DFT results

WTiRb2N4 (space group I-4, No. 82) | MS-PBEl | average volume per atom: 19 A^3/atom
Cu7MgS5Se3 (space group P3m1, No. 156) | PET-MAD-S 1.6 (machine-learned potential) | average volume per atom: 19 A^3/atom
Cu2LuLaO5 (space group Cm, No. 8), [010] axis strained uniaxially by +1.2% | MACE-MPA-0 (machine-learned potential) | average volume per atom: 13 A^3/atom
GaCuMn2 (space group P4/mmm, No. 123) | PET-OMat-S (machine-learned potential) | average volume per atom: 13 A^3/atom
MgHF (space group Pmn21, No. 31) | PET-MAD-S 1.6 (machine-learned potential) | average volume per atom: 11 A^3/atom
MoSr3O6 (space group C2/m, No. 12) | HSE06 | average volume per atom: 15 A^3/atom
WZr4 (space group I4/m, No. 87) | HSE06 | average volume per atom: 22 A^3/atom
MgSr2H6 (space group P-3m1, No. 164), [11-20] axis strained uniaxially by +2% | PET-MAD-S 1.6+D3(BJ) (machine-learned potential) | average volume per atom: 12 A^3/atom
HgCdBeS3 (space group P3m1, No. 156) | PBEsol | average volume per atom: 21 A^3/atom
Cr7Ta (space group I4/mmm, No. 139), at 6 gigapascals | r²SCAN+SOC | average volume per atom: 12 A^3/atom
C3H5N3O8 (space group Cmc21, No. 36), ε_biax = -1.5% in the (001) plane | r²SCAN+D3(BJ) | average volume per atom: 10 A^3/atom; vs experiment: unstrained C3H5N3O8 (Cmc21): volume 10.48 Å³/atom (293 K, diffraction)
C10H22Cl4Se2Sn (space group C2/c, No. 15) | HSE06+D3 | average volume per atom: 12 A^3/atom; vs experiment: volume 11.67 Å³/atom (120 K, diffraction)
Sn2In3PtSr3 (space group P-62m, No. 189), [0001] axis strained uniaxially by +1% | PBEsol | average volume per atom: 27 A^3/atom
Ni4Au3Si (space group P4/mmm, No. 123), at 9 gigapascals | r2SCAN | average volume per atom: 13 A^3/atom
CsPo (space group Fm-3m, No. 225) | PBEsol | average volume per atom: 56 A^3/atom
RhIrBaO6 (space group P312, No. 149), at 8 gigapascals | optPBE-vdW | average volume per atom: 14 A^3/atom